First-principles data

Formula & Space group & Case & Functional & Remark & Result & measured \\
\hline
Hf$_{2}$Au intermetallic & I4/mmm, tetragonal & - & r²SCAN+rVV10 & - & V/N 20.1 Å³ per atom & volume 20.19 Å³/atom (diffraction) \\
Ge & - & geometry optimized with r2SCAN & AFQMC & in a supercell of 8 atoms, carried to the infinite crystal by the RPA & V/N 22.4 Å³ per atom & volume 22.63 Å³/atom (diffraction) \\
Mn$_{3}$Sn intermetallic & P6$_{3}$/mmc, hexagonal & - & r²SCAN0 & - & E$_{f}$ -0.06 eV/atom & - \\
green phase BaTm$_{2}$CuO$_{5}$ & - & - & LDA & in its own antiferromagnetic order; 4f moments left out & magnetic moment 0.00 Bohr magnetons per atom & - \\
cubic BaF2 & Fm-3m & - & HSE06 & - & theoretical minimum direct band gap 8.82 eV & smallest direct gap 11.0 eV (far-UV reflectance) \\
Ir & - & - & r²SCAN+rVV10 & - & magnetic moment 0.00 Bohr magnetons per atom & - \\
CdCl2-type NiCl$_{2}$ & - & - & B3LYP & it relaxed far from the starting structure; in its own antiferromagnetic order & magnetic moment 0.00 Bohr magnetons per atom & - \\
blue vitriol (CuSO$_{4}$·5H$_{2}$O) & - & - & PBE & - & spin magnetic moment μ$_{S}$ on the copper atom 0.69 μ_B & - \\
frohbergite (FeTe$_{2}$) & - & - & AM05 & - & magnetic moment 0.00 Bohr magnetons per atom & - \\
B2 CoAl & - & - & r²SCAN+rVV10 & - & spin magnetic moment μ$_{S}$ on the cobalt atom 0.57 μ_B & - \\
CeS & Fm-3m & - & MS2 & in its own antiferromagnetic order & magnetic moment 0.00 Bohr magnetons per atom & - \\
AsI$_{3}$ & R$\bar{3}$, rhombohedral & - & SCAN & it relaxed far from the starting structure & theoretical minimum direct band gap 2.32 eV & - \\
post-perovskite CaIrO$_{3}$ & - & - & HSE06+D3 & - & V/N 11.0 Å³ per atom & volume 11.30 Å³/atom (100 K, diffraction) \\
β-Ba$_{2}$TiO$_{4}$ & - & - & r2SCAN & - & a-axis lattice constant 6.148 Å; b-axis length 7.682 Å; unit-cell parameter c 11.873 Å; angle β between lattice vectors a and c 117.45 deg & - \\
rocksalt EuS & - & - & BLYP & - & speed of sound for longitudinal waves 4.03 km/s; transverse acoustic velocity 2.49 km/s; θ$_{Debye}$ 271 K & Debye temperature 262 K (cubic) \\
MoI$_{2}$ (molybdenum iodide) & Cmce, orthorhombic & - & AM05 & it relaxed far from the starting structure & a-axis lattice constant 17.890 Å; b-axis length 12.749 Å; unit-cell parameter c 12.742 Å & a = 15.803, b = 12.562, c = 12.562 Å (diffraction, on the paper's own axes) \\
rock-salt BaTe & Fm-3m & - & HSE06, corrected for spin-orbit coupling & - & E$_{f}$ -2.04 eV/atom & formation enthalpy -269.6 kJ/mol \\
Li2GeO3 & Cmc21 & - & optB88-vdW & - & bulk modulus 74 GPa & - \\
L10 FePt & P4/mmm, tetragonal & - & vdW-DF2 & - & speed of sound for longitudinal waves 4.21 km/s; transverse acoustic velocity 2.17 km/s; θ$_{Debye}$ 289 K & FePt (L1_0, P4/mmm): Debye temperature 340 K (correlated Debye model) \\
perovskite KCuF$_{3}$ & I4/mcm, tetragonal & - & LDA & - & E$_{f}$ -2.29 eV/atom & - \\
OsO$_{4}$ (osmium oxide) & C2/c, monoclinic & - & PBEsol & - & a-axis lattice constant 9.735 Å; b-axis length 4.737 Å; unit-cell parameter c 8.850 Å; angle β between lattice vectors a and c 116.38 deg & - \\
sulvanite Cu$_{3}$NbSe$_{4}$ & - & geometry optimized with r2SCAN & r²SCAN0 & - & theoretical minimum direct band gap 3.57 eV & smallest direct gap 2.45 eV (powder, optical absorption) \\
PbTaSe2 & P-6m2 & - & vdW-DF-cx & - & V/N 23.9 Å³ per atom & volume 23.96 Å³/atom (diffraction) \\
Cs2MgGe3Se8 & P212121 & - & MS2 & - & E$_{f}$ -0.80 eV/atom & - \\